Simulation summary

Q: What does GAM give for CdSrCrSnO6 (F-43m)?
A: The atomic volume is 13 A^3/atom.

Q: What does r2SCAN give for intermetallic Ba₂IrNiZn₆ (R3̄m, No. 166) (+2% uniaxial strain along [1-100], other dimensions held)?
A: The density of states within about 0.2 eV of the Fermi energy is 0.276 states/eV per atom, the strain energy per atom is 2.662 meV/atom and the axial stress under uniaxial loading (tensile positive) is 1.959 GPa.

Task: estimate the r2SCAN result for AgCuHgGeSe4 (Aem2).
Answer: atomic volume 25 A^3/atom

As measured, LaN (Fm-3m) at ambient pressure has a volume of 18.62 Å³/atom (diffraction).
Q: What does HSE06 give for rock-salt LaN (at 3 GPa)?
A: The atomic volume is 18 A^3/atom.

Task: estimate the r2SCAN result for intermetallic YAu₂Ga₂ (P4/nmm, No. 129).
Answer: density of states within about 0.2 eV of the Fermi energy 0.431 states/eV per atom

Q: What does LDA give for BaRh3Cu2 (P6/mmm)?
A: The density of states within about 0.2 eV of the Fermi energy is 1.227 states/eV per atom.

Task: estimate the HSE06 result for intermetallic Y₂Zn₂In (P4/mbm, No. 127).
Answer: formation enthalpy -0.5 eV/atom

Q: What does r2SCAN give for intermetallic Cu₇Pb (I4/mmm, No. 139)?
A: The bulk modulus B_0 is 126 GPa.

Q: What does MACE-MPA-0 (machine-learned potential) give for MgSc4Ir2 (R-3m)?
A: The lowest optical-branch frequency at the BZ center (negative for an imaginary mode) is 68.85 cm⁻¹.

Task: estimate the HSE06 result for Ca₄Ir₂Ni₂AlGa (C2, No. 5).
Answer: calculated bandgap 0.0 eV

Task: estimate the PET-OMat-S (machine-learned potential) result for intermetallic La₂RhIn₈ (P4/mmm, No. 123) (+1.5% shear strain between [001] and [110]).
Answer: strain energy per atom 0.574 meV/atom and shear component of the stress tensor 0.479 GPa

Task: estimate the PBEsol result for intermetallic Pt₂Al₃ (P3̄m1, No. 164).
Answer: atomic volume 16 A^3/atom

Task: estimate the MGGAC result for scandium copper tantalum oxide (ScCu₂TaO₆) (R3, No. 146).
Answer: density of states within about 0.2 eV of the Fermi energy 0.780 states/eV per atom, spin polarisation of the electronic states near the Fermi level -11.57 % and largest single-site spin moment (m_max) 0.631 μ_B

Q: What does r2SCAN give for HfTa2AlC3 (R3m)?
A: The formation enthalpy is -0.6 eV/atom.

Q: What does r²SCAN+rVV10 give for 2H-TaS₂ (P6₃/mmc, No. 194) (-1.2% uniaxial strain along [1-100])?
A: The density of states within about 0.2 eV of the Fermi energy is 0.747 states/eV per atom, the strain energy per atom is 1.572 meV/atom and the axial stress under uniaxial loading (tensile positive) is -2.255 GPa.

Task: estimate the PET-MAD-S 1.6 (machine-learned potential) result for intermetallic ScZrRuIn (P4mm, No. 99).
Answer: atomic volume 20 A^3/atom

Task: estimate the PBEsol result for InGaB₂Sb₄ (P1, No. 1).
Answer: formation enthalpy 0.3 eV/atom

Q: What does PBEsol give for intermetallic Ta₄RhFe₃ (P4/mmm, No. 123)?
A: The magnetic moment is 0.4 μB/atom.

Task: estimate the SevenNet-0 (machine-learned potential) result for intermetallic Co₃Ni (I4/mmm, No. 139) (+2% uniaxial strain along [110], other dimensions held).
Answer: strain energy per atom 3.521 meV/atom and axial stress under uniaxial loading (tensile positive) 5.237 GPa

Q: What does PBEsol give for Ca₄H₆BrCl (C2/m, No. 12) (-3% uniaxial strain along [010]) (remark: doubtful)?
A: The CBM effective mass is 0.57 mₑ.

Q: What does r2SCAN give for indium silver cobalt antimonide (In₃Ag₂Co₂Sb₃) (P3m1, No. 156) (-3.6% uniaxial strain along [1-100])?
A: The density of states within about 0.2 eV of the Fermi energy is 0.496 states/eV per atom and the axial stress under uniaxial loading (tensile positive) is -2.316 GPa.

Q: What does PET-OMat-S (machine-learned potential) give for Pb₇SSe₅Te (R3m, No. 160)?
A: The atomic volume is 30 A^3/atom.

Task: estimate the PBEsol+SOC result for U₂SbN₂ (P3̄m1, No. 164).
Answer: density of states within about 0.2 eV of the Fermi energy 1.734 states/eV per atom, largest single-site spin moment (m_max) 1.085 μ_B and highest atom-resolved orbital moment m_L in absolute value 1.555 μ_B

Q: What does PBEsol give for rubidium indium titanium chloride (RbIn₂TiCl₆) (R3, No. 146) (-1.5% biaxial strain in the (0001) plane)?
A: The calculated bandgap is 0.0 eV.